Computed values

At the hybrid DFT (HSE06) level, Fe2Pd8Sb in C2/m, #12 shows a net magnetic moment μ of 0.77 Bohr magnetons per atom. At the PET-OMat-S (machine-learned potential) level, Cu_Pd (4-fold site) in Sr2Pd3ZnSi4 in C222, #21 (1 out of 9) shows an energy of substitution of 0.95 eV. According to hybrid DFT (HSE06), a (100) slab of PtGeS in Pca21, #29 (t_film = 11.7 Å) has a calculated band-gap energy of 0.44 eV. At the HSE12 level, Cd2ZnSe3 in Imm2, #44 shows a calculated band-gap energy of 1.95 eV. In experiments on Cd2ZnSe3 (alloy, P63mc), the band gap is 1.99 eV (295 K, photoluminescence). According to DFT (PBEsol), neutral V_Au (site 4 of 5) in PdAu12Ag3 in P4/mmm, #123 (32-atom supercell) has a D(E) averaged from about 0.4 eV below to about 0.4 eV above EF of 0.312 states/eV per atom. According to r²SCAN+SOC, a (010) slab of Y6GeTe3Se2 in C2/m, #12 (t_film = 18.6 Å) has a D(E) averaged from about 0.2 eV below to about 0.2 eV above EF of 0.494 states/eV per atom. According to DFT (r2SCAN), a (110) slab of NbAu2Zn3 in P4/mmm, #123 (t_film = 8.1 Å) has a work function Φ of 4.45 eV. At the DFT (r2SCAN) level, Nb4W2Co8CuAg in Fmmm, #69 shows a crystallographic density Dx of 10.97 g/cm³, an average distance from each atom to its closest neighbor of 2.552 Å, an a of 7.414 Å, a lattice constant b of 7.503 Å, a lattice parameter c of 15.04 Å and a mean bond length at the Ag site for 12-fold coordination of 2.727 Å. According to DFT (LDA), neutral V_Al (next to 9 Al and 5 Co) in Co2Al3 in I4/mmm, #139 (25-atom simulation cell, Al-rich chemical potentials) (remark: doubtful: it includes the strain energy of another functional's geometry) has an E_f of 1.98 eV. At the HISS level, a (10-10) slab of Mg3RhCu2In3 in P-62m, #189 (t_film = 19.7 Å) (remark: doubtful: it includes the strain energy of another functional's geometry) shows a specific surface energy of 0.87 J/m2. At the DFT (r2SCAN) level, a (10-10) slab of NbCo in P63/mmc, #194 (t_film = 4.3 Å) (remark: doubtful) shows a specific surface energy of 2.68 J/m2. At the hybrid DFT (HSE06) level, Be3HgS4 in P-43m, #215 shows an incompressibility of 87 GPa.